DFT results

When ScMnSi (space group P-62m) (spins ferromagnetic) is calculated with DFT-PBEsol, the D(E) averaged from about 0.4 eV below to about 0.4 eV above E$_F$ is 0.626 states/eV per atom, the spin polarisation in the vicinity of the Fermi level is -25.51 % and the largest single-site spin moment (m$_{max}$) is 2.052 μ_B. When B2NSb (space group P-6m2) is calculated with rev-vdW-DF2, the calculated density is 4.242 g cm⁻³, the mean nearest-neighbour (NN) spacing is 1.941 Å, the lattice constant a is 3.362 Å and the average of the 3 shortest interatomic distances from the Sb site is 1.941 Å. When hexagonal GeTiO$_4$ (space group P6$_3$mc) (lattice fixed to that of GeSiO$_4$) is calculated with DFT-PBE, the calculated lowest direct band-gap energy E$_{dir}$ is 5.393 eV. We ran DFT-r2SCAN on double perovskite Cs$_2$InSbBr$_6$ and found that its volume per atom is 39.7 Å³/atom. We ran GFN1-xTB (tight binding) on hexagonal BAs (space group P6$_3$/mmc) (under biaxial strain of +1.5% in the (0001) plane) and found that its volume per atom is 17.6 Å³/atom. When unstrained BAs (F-43m) is measured, the volume is 13.63 Å³/atom (diffraction). When Ga2Al4AsPSb4 (space group P3m1) (-2.4% biaxial strain in the (0001) plane) is calculated with DFT-PBEsol (remark: doubtful: it includes the strain energy of another functional's geometry), the strain energy is -0.280 meV per atom. We ran DFT (LDA) on trigonal ZrSSe (space group P3m1) and found that its volume per atom is 22.2 Å³/atom. When AlB2-type CaSi$_2$ is calculated with LAK, the E$_{form}$ is -0.19 eV atom⁻¹. Experimentally, CaSi2 (6-layer polytype, R-3m) has a formation enthalpy of -113.4 kJ/mol (powder, 298 K, Knudsen effusion mass spectrometry and microbalance). We ran MACE-MPA-0+D3(BJ) (machine-learned potential) on MgH4ZnO4 (space group P2/m) and found that its polycrystalline shear modulus in the Voigt-Reuss-Hill approximation is 28.34 GPa, its VRH-averaged elastic modulus E is 75.17 GPa and its VRH Poisson's ratio is 0.326. We ran GW (G₀W₀@PBE) on tetragonal Li$_2$TaNbO$_6$ (space group I4mm) ((001) plane strained biaxially by +1.5%, remaining dimensions unchanged) and found that its calculated bandgap is 3.42 eV. When monoclinic Ge$_5$Si$_3$ (space group Cm) is calculated with GFN1-xTB (tight binding) (remark: doubtful: the gap is so narrow that the bands may be crossed or inverted), the calculated lowest direct band-gap energy E$_{dir}$ is 0.299 eV. We ran r2SCAN+D3(BJ) on W2SSeTe2 (space group P3m1) (-3% biaxial strain in the (0001) plane) and found that its volume per atom is 21.1 Å³/atom. When orthorhombic GeSn$_2$ZnO$_4$ (space group Imm2) (P = 3 GPa) is calculated with r2SCAN+rVV10, the volume per atom is 14.8 Å³/atom. When cubic Laves phase LaIr$_2$ (+1.2% strain applied along the [110] axis) is calculated with SevenNet-l3i5 (machine-learned potential), the strain energy is 1.191 meV per atom and the uniaxial normal stress (compression negative) is 1.630 GPa. We ran DFT-PBEsol on hexagonal Ca$_2$Sc$_2$CAs$_2$ (space group P$\bar{6}$m2) (+3.6% strain applied along the [0001] axis) and found that its strain energy is 8.370 meV per atom and its uniaxial normal stress (compression negative) is 3.280 GPa. When a two-dimensional crystal of TiSSe is calculated with DFT-PBE, the calculated lowest direct band-gap energy E$_{dir}$ is 0.928 eV.